Computed values

Calculations on monoclinic Ni5Ir2CoSi8 (Pm) with DFT-PBEsol yield a calculated energy band gap of 0.00 eV.
Calculations on orthorhombic Nb3Hf2 (Fmmm) with DFT-PBEsol yield a calculated energy band gap of 0.00 eV.
With WC, we obtain for rhombohedral GaYO3 (R-3c) a calculated energy band gap of 4.07 eV.
Calculations on the (100) facet of monoclinic TaTiGe2Si2 (C2) (8.5 Å thin film) with DFT-PBE yield a calculated energy band gap of 0.00 eV.
When Al0.75Ga0.25N (alloy, wurtzite, P63mc) is measured, the band gap is 5.25 eV (film, 300 K, deep-UV photoluminescence). Calculations on cubic GaAl3N4 (P-43m) with HSE06@PBE yield a calculated energy band gap of 4.68 eV.
Calculations on orthorhombic Ga2InAs3 (Imm2) with PBE+D3 (remark: doubtful: the gap is so narrow that the bands may be crossed or inverted) yield a calculated energy band gap of 0.09 eV.
With HSE06@PBE, we obtain for the (010) facet of orthorhombic PbCsBr3 (Pnma) (4.5 Å thin film) a calculated energy band gap of 4.06 eV.
With DFT-PBE, we obtain for tetragonal Ga3Al2P5 (I-4m2) a calculated energy band gap of 1.57 eV.
Calculations on the (11-20) facet of rhombohedral AlYO3 (R-3c) (10.6 Å thin film) with HSE06@PBE yield a calculated energy band gap of 5.61 eV.
With PBE+D3(BJ), we obtain for a sheet of Hf2ZrS6 (C2/m) (2 layers) a calculated energy band gap of 1.06 eV.
Calculations on Si2CSn (Pmn21) with DFT-PBE yield a calculated energy band gap of 0.34 eV.
In the lab, TiZnO3 (R-3) shows a band gap of 3.06 eV. Calculations on ecandrewsite (TiZnO3) with DFT-HSE06 yield a calculated energy band gap of 4.77 eV.
With DFT-PBE, we obtain for monoclinic Al4Cu (C2/m) a calculated energy band gap of 0.00 eV.
With DFT-PBE, we obtain for Zr2MoWO10 (Cm) a calculated energy band gap of 0.69 eV.
Experiment gives bulk NbS2 (P63/mmc) a band gap of 0 eV (a metal, no gap). Calculations on a 2D slab of 2H-NbS2 (P63/mmc) (2-layer-thick film) with PBE+D2 yield a calculated energy band gap of 0.00 eV.
Calculations on the (100) facet of orthorhombic GeTiO4 (Cmmm) (13.0 Å thin film) with DFT (LDA) yield a calculated energy band gap of 1.43 eV.
With DFT-HSE06, we obtain for the (11-20) facet of rhombohedral AlGaN2 (R3m) (7.8 Å thin film) a calculated energy band gap of 3.14 eV.
With DFT-PBE, we obtain for trigonal Cd3Mg3SeS5 (P31m) a calculated energy band gap of 1.74 eV.
In experiments on BN (P-6m2), the optical gap is 6.04 eV (deep-UV cryogenic micro-photoluminescence of the exciton). With GW (G0W0 from PBE), we obtain for BN (P-6m2) a calculated energy band gap of 6.11 eV.
Calculations on a film with its surfaces parallel to the (111) planes of Cu3Au (thickness ~11 Å, Pd replacing the outermost Cu atoms) with DFT-PBEsol yield a calculated energy band gap of 0.00 eV.
With DFT (LDA), we obtain for monoclinic In3ScO6 (Cm) a calculated energy band gap of 1.75 eV.
Calculations on the (100) facet of orthorhombic CrYO3 (11.2 Å thin film) with DFT-PBE (remark: not the ground state) yield a calculated energy band gap of 0.58 eV.
Experimentally, bulk PdS2 (Pbca) has a band gap of 0.7 eV. Calculations on the (010) facet of orthorhombic PdS2 (Pbca) (8.4 Å thin film) with DFT-PBEsol (remark: doubtful: the gap is so narrow that the bands may be crossed or inverted) yield a calculated energy band gap of 0.02 eV.
With DFT-HSE06, we obtain for YIn3Ga3AlN8 (Pm) a calculated energy band gap of 1.67 eV.